Calculations on Cd2V2O7 (space group Fd-3m) with HSE06 hybrid DFT yield a theoretical band-gap energy of 2.40 eV. With r2SCAN meta-GGA, we obtain for orthorhombic HfTiNbC3 (space group Imm2, No. 44) a theoretical band-gap energy of 0.00 eV. With r2SCAN meta-GGA, we obtain for DyUN2 (space group R-3m) (remark: 4f levels left out) a theoretical band-gap energy of 0.00 eV. Calculations on Ba3Rh(CN)3 (space group P63/m) with G0W0 with spin-orbit coupling yield a theoretical band-gap energy of 1.29 eV. With r²SCAN+rVV10, we obtain for rhombohedral CrHf3S8 (space group R-3m, No. 166) a theoretical band-gap energy of 0.00 eV. Experimentally, AlP (F-43m) has a band gap of 2.42 eV (cubic). With r2SCAN meta-GGA, we obtain for zinc-blende aluminum phosphide a theoretical band-gap energy of 1.94 eV. Calculations on trigonal BaInIO6 (space group P312, No. 149) with r2SCAN meta-GGA yield a theoretical band-gap energy of 3.04 eV. As measured, CuInSnS4 (alloy, Fd-3m) has a band gap of 1.52 eV (UV-vis-NIR spectroscopy). With HSE06 hybrid DFT, we obtain for CuInSnS4 (space group P4322) a theoretical band-gap energy of 1.75 eV. Calculations on tetragonal Ag2InAlSe4 (space group I-4, No. 82) with an optimally tuned hybrid with spin-orbit coupling yield a theoretical band-gap energy of 2.01 eV. When CdZn3Se4 (alloy, F-43m) is measured, the band gap is 2.46 eV (film, 15 K, photoluminescence). Calculations on tetragonal CdZn3Se4 (space group I-42m, No. 121) with HSE06 hybrid DFT yield a theoretical band-gap energy of 2.16 eV. Calculations on monoclinic AlRuO4 (space group P2_1/c, No. 14) with HSE06 hybrid DFT yield a theoretical band-gap energy of 1.81 eV. With r²SCAN+rVV10, we obtain for tetragonal LiCuGa2Te4 (space group I-4, No. 82) a theoretical band-gap energy of 1.24 eV. With B3LYP, we obtain for cubic BiCd15Se16 (space group Im-3m, No. 229) a theoretical band-gap energy of 0.00 eV. With DFT (PBEsol), we obtain for hexagonal Hf2GaC (space group P6_3/mmc, No. 194) a theoretical band-gap energy of 0.00 eV. With r²SCAN+U, we obtain for monoclinic SnV3O9 (space group Cc, No. 9) a theoretical band-gap energy of 0.74 eV. Calculations on tetragonal Mg2HgCdS4 (space group P-4m2, No. 115) with DD-r²SCANH with spin-orbit coupling yield a theoretical band-gap energy of 3.13 eV.